{"formula": "L12 NbRh3", "case": "palladium dopant on a rhodium site (PdRh), 4.17% Pd", "xc": "TM", "density of electronic states g(E) within roughly 0.4 eV on either side of the Fermi level [states/eV per atom]": 0.640}
{"formula": "Pt3Ni4", "sg": "R3m", "case": "(11-20) surface, 6.6 Å film", "xc": "WC", "density of electronic states g(E) within roughly 0.2 eV on either side of the Fermi level [states/eV per atom]": 1.829, "degree of spin polarisation around EF [%]": -60.03, "maximum spin magnetic moment on a single atom [μB]": 0.936}
{"formula": "TaV2Fe3 (101)", "sg": "P4/mmm, No. 123", "case": "10.7 Å film", "xc": "GGA-PBEsol", "density of electronic states g(E) within roughly 0.2 eV on either side of the Fermi level [states/eV per atom]": 0.728}
{"formula": "Ta3Mn3Co3AlGa2", "sg": "Imm2, No. 44", "xc": "HSE", "remark": "doubtful: it includes the strain energy of another functional's geometry", "energy of mixing ΔE_mix (reference states: TaMnCoGa and TaMnCoAl, both in space group F-43m) [meV/atom]": -1.000}
{"formula": "Ba2Mg2AlGa", "sg": "Imma, No. 74", "xc": "DFT-LDA", "density of electronic states g(E) within roughly 0.4 eV on either side of the Fermi level [states/eV per atom]": 0.775}
{"formula": "Ga3AlP4", "sg": "P3m1", "case": "Pb substituting for Al (site 1 of 2), 1 in 6", "xc": "B1WC", "theoretical largest eigenvalue gap in the neighborhood of the Fermi level [eV]": 0.654, "theoretical HOMO-LUMO gap [eV]": 0.000}
{"formula": "BaRu2Ge2", "sg": "Fddd, No. 70", "xc": "HSE", "density of electronic states g(E) within roughly 0.4 eV on either side of the Fermi level [states/eV per atom]": 0.200}
{"formula": "Y2Ni2Te", "sg": "P-6m2, No. 187", "case": "neutral tellurium vacancy (VTe), 35-atom cell", "xc": "r2SCAN+rVV10", "density of electronic states g(E) within roughly 0.4 eV on either side of the Fermi level [states/eV per atom]": 0.880}
{"formula": "Zr3SnSe6Te2", "sg": "P1, No. 1", "xc": "r2SCAN+D3(BJ)", "remark": "doubtful: it includes the strain energy of another functional's geometry", "energy of mixing ΔE_mix (reference states: Zr2Se3Te and Sn2Se3Te, both in space group Cc) [meV/atom]": 35.43}
{"formula": "ilmenite NiTiO3", "case": "tungsten dopant on a titanium site (WTi), 1 in 8", "xc": "TM", "remark": "not the ground state; doubtful", "total magnetic moment per cell [μB]": 14, "maximum spin magnetic moment on a single atom [μB]": 1.579}
{"formula": "Mg2Cd2SeTe3", "sg": "R3m, No. 160", "xc": "SCAN0", "theoretical largest eigenvalue gap in the neighborhood of the Fermi level [eV]": 2.405, "theoretical HOMO-LUMO gap [eV]": 2.405}
{"formula": "Rb3RhH6 (110)", "sg": "Fm-3m, No. 225", "case": "6.1 Å film", "xc": "r2SCAN+rVV10", "VBM depth below vacuum [eV]": 3.25}
{"formula": "InAl3P2As2", "sg": "P-4m2, No. 115", "case": "neutral aluminum vacancy (VAl) (next to 4 P), 32-atom cell", "xc": "r2SCAN+rVV10", "remark": "doubtful", "total magnetic moment per cell [μB]": 0.185, "maximum spin magnetic moment on a single atom [μB]": 0.034}
{"formula": "AuSn4Sb2", "sg": "C2/m", "xc": "r²SCAN", "unit-cell edge length a [Å]": 12.89, "cell length b [Å]": 4.260, "c [Å]": 7.932, "ρ_calc [g/cm3]": 7.419, "mean NN distance [Å]": 2.800, "β angle of the conventional unit cell [deg]": 109.8}
{"formula": "Pb4SnSeTe4 (110)", "sg": "I4mm, No. 107", "case": "6.4 Å film", "xc": "HSE", "theoretical Eg [eV]": 1.24}
{"formula": "LaZrTe3", "sg": "C2/m, No. 12", "case": "tungsten dopant on a zirconium site (WZr), 1 in 6", "xc": "r2SCAN+D3(BJ)-ATM", "density of electronic states g(E) within roughly 0.4 eV on either side of the Fermi level [states/eV per atom]": 0.386}
{"formula": "RbSb", "sg": "P212121, No. 19", "xc": "r²SCAN", "unit-cell edge length a [Å]": 7.258, "cell length b [Å]": 7.409, "c [Å]": 12.92, "ρ_calc [g/cm3]": 3.962, "mean NN distance [Å]": 3.274, "smallest interatomic separation [Å]": 2.866, "lab value": "a = 7.197, b = 7.315, c = 12.815 Å (diffraction, on the paper's own axes), density = 4.08 g/cm³ (X-ray)"}
{"formula": "Mg2Cd3Se3Te2", "sg": "Cm, No. 8", "xc": "r²SCAN", "unit-cell edge length a [Å]": 7.654, "cell length b [Å]": 4.419, "c [Å]": 18.16}
{"formula": "TaWS4", "sg": "Pmma, No. 51", "xc": "DFT-LDA", "ΔHf [eV/atom]": -1.13}
{"formula": "BaZn2Sb2", "sg": "I4/mmm, No. 139", "xc": "r²SCAN", "unit-cell edge length a [Å]": 4.359, "c [Å]": 14.59}
{"formula": "ScSbSe3", "sg": "P21/m, No. 11", "xc": "PET-OMAD-S+D3(BJ) (machine-learned potential)", "cell volume per atom [Å3/atom]": 24.1}
{"formula": "Cu3Au-type VIr3", "xc": "rev-vdW-DF2", "density of electronic states g(E) within roughly 0.4 eV on either side of the Fermi level [states/eV per atom]": 0.683}
{"formula": "FeCo5 (10-10)", "sg": "P-62m, No. 189", "case": "11.1 Å film", "xc": "EAM (force field)", "specific surface energy [J/m²]": 2.21}
{"formula": "Li2TlAsI6", "case": "(11-20) surface slab, about 11 Å thick (on the ordered crystal's own axes)", "xc": "GGA-PBEsol", "theoretical Eg [eV]": 1.68}
{"formula": "ramsdellite TiO2", "sg": "Pnma", "case": "Cr substituting for Ti, 1 in 8", "xc": "optB88-vdW", "total magnetic moment per cell [μB]": 2, "maximum spin magnetic moment on a single atom [μB]": 1.852}
{"formula": "BaMg2Ti2O7", "sg": "Cmm2", "xc": "r²SCAN", "cell volume per atom [Å3/atom]": 11.6}
{"formula": "HfFe4Al", "sg": "F-43m", "case": "V substituting for Hf, 1 in 4", "xc": "MACE-MPA-0 (machine-learned potential)", "substitutional energy [eV]": 1.04}
{"formula": "La2Cu4AsP2", "sg": "C2221, No. 20", "xc": "HSE", "theoretical Eg [eV]": 0.00}
{"formula": "VGa2O4", "sg": "Imma, No. 74", "case": "neutral oxygen vacancy (Vac_{O}) (next to 2 Ga and 2 V), 28-atom cell", "xc": "HISS", "total magnetic moment per cell [μB]": 0.000, "maximum spin magnetic moment on a single atom [μB]": 2.362}
{"formula": "CoPtNiSi3", "sg": "R3m, No. 160", "case": "neutral platinum vacancy (VPt), 24-atom cell", "xc": "DFT-LDA", "density of electronic states g(E) within roughly 0.4 eV on either side of the Fermi level [states/eV per atom]": 0.506}
{"formula": "IrWO4", "sg": "I41md, No. 109", "xc": "r²SCAN", "ΔHf [eV/atom]": -1.49}
{"formula": "Zr5SnGe2", "sg": "Fmmm, No. 69", "case": "gallium dopant on a tin site (GaSn), 1 in 4", "xc": "r²SCAN", "density of electronic states g(E) within roughly 0.4 eV on either side of the Fermi level [states/eV per atom]": 0.906}